## In2Ga2Se5Te (Cm), sheet, 1-layer-thick film
BEEF-vdW results
theoretical band gap: 0.57 eV

## MnPt5(100) (Cmmm), thickness t = 7.7 Å
DFT (r2SCAN) results
magnetic moment: 0.79 μ_B/atom

## ZrGeO4 (C2/c), Sc_Zr defect, 1/4 substitution
hybrid DFT (HSE06) results
remark: doubtful: a hybrid seldom loses a moment, so this one has probably kept a false state from its start
theoretical maximum bandgap in the neighbourhood of the Fermi energy: 5.598 eV
theoretical electronic gap between occupied and empty levels: 0.000 eV
net spin magnetic moment per cell: 0.000 μ_B
largest local spin magnetic moment μ_spin: 0.000 μ_B

## Zr2SSe3 (Pmn21), sheet, 1-layer-thick film
rVV10 results
CBM depth below vacuum: 5.29 eV

## BaFeTeO6 (P312)
DFT (PBEsol) results
magnetic moment: 0.22 μ_B/atom

## AgZn2AlS4 (I-42m), Ga_Zn defect, 1/8 substitution
WC results
remark: doubtful: it includes the strain energy of another functional's geometry
ΔE_sub: 1.36 eV

## CuIrS2(010) (P21/m), thickness t = 12.5 Å
hybrid DFT (HSE06) results
ionization energy: 5.75 eV

## CaNi4Si2 (P42/mnm)
MACE-MPA-0 (machine-learned potential) results
mean atomic volume: 13.6 Å³/atom

## Cu2HgSiS4 (Pmn21), C substituting for S (site 1 of 3), 1 in 16
PET-OMat-S (machine-learned potential) results
ΔE_sub: 3.47 eV

## Ca2LuSbO6 (R-3)
DFT (r2SCAN) results
effective mass of electrons: 0.42 m_0

## Ge5Si7 (P-4m2)
DFT (r2SCAN) results
a: 3.912 Å
unit-cell parameter c: 16.55 Å

## Hf4ZrC2N3(100) (C2/m), thickness t = 14.0 Å
hybrid DFT (HSE06) results
work function Φ: 3.74 eV

## ScIn4N5(010) (Cm), thickness t = 5.3 Å
DFT (PBEsol) results
CBM depth below vacuum: 4.18 eV

## Ta3TiRu2Rh2Co4Al4 (Fmm2)
DFT (r2SCAN) results
remark: doubtful: it includes the strain energy of another functional's geometry
E_f: -0.67 eV per atom

## Na2TlInS4 (P2/m), Se_S defect (next to 2 In, 3 Na and 1 Tl), 1/16 substitution
DFT (r2SCAN) results
ΔE_sub: 0.22 eV

## Ga3AlN2P2 (Amm2), Hg_Al defect, 1/4 substitution
DFT (LDA) results
remark: doubtful
net spin magnetic moment per cell: 0.002 μ_B
largest local spin magnetic moment μ_spin: 0.000 μ_B

## Nb6WIr (Amm2), vanadium substituting for Nb (site 1 of 4), 1/24 substitution
OFR2 results
remark: doubtful: it includes the strain energy of another functional's geometry
ΔE_sub: 0.17 eV

## Cd4AsSe2I (I-42m)
DSH results
theoretical maximum bandgap in the neighbourhood of the Fermi energy: 1.556 eV
theoretical electronic gap between occupied and empty levels: 1.556 eV

## K2CaSn2S4(010) (C2/m), thickness t = 8.1 Å
hybrid DFT (HSE06) results
CBM depth below vacuum: 2.91 eV

## MgIn8Bi6 (R-3), Pb_Bi defect, 1/12 substitution
DFT (r2SCAN) results
a: 8.540 Å
unit-cell parameter c: 22.84 Å
average nearest-neighbor distance at the 7-coordinate dopant site: 3.175 Å
volumetric strain based on volume per atom: -0.679 %

## 2H-GaP
hybrid DFT (HSE06) results
mean atomic volume: 20.3 Å³/atom
measured: GaP (F-43m): volume 20.24 Å³/atom (diffraction)

## KTaO3 (C2/c), Ba_K defect, 1/8 substitution
SCAN+rVV10 results
net spin magnetic moment per cell: 1 μ_B
largest local spin magnetic moment μ_spin: 0.355 μ_B

## SrZnO2 (Pna21), N_O defect (site 1 of 2), 1/16 substitution
SevenNet-0 (machine-learned potential) results
remark: doubtful: it relaxed to a cell whose proportions differ from the given one's by over 8%
ΔE_sub: 4.72 eV

## NbCo4Ni (F-43m), neutral v_Nb defect, relative to the pure elements, supercell of 24 atoms
DFT (PBEsol) results
E_f: 4.72 eV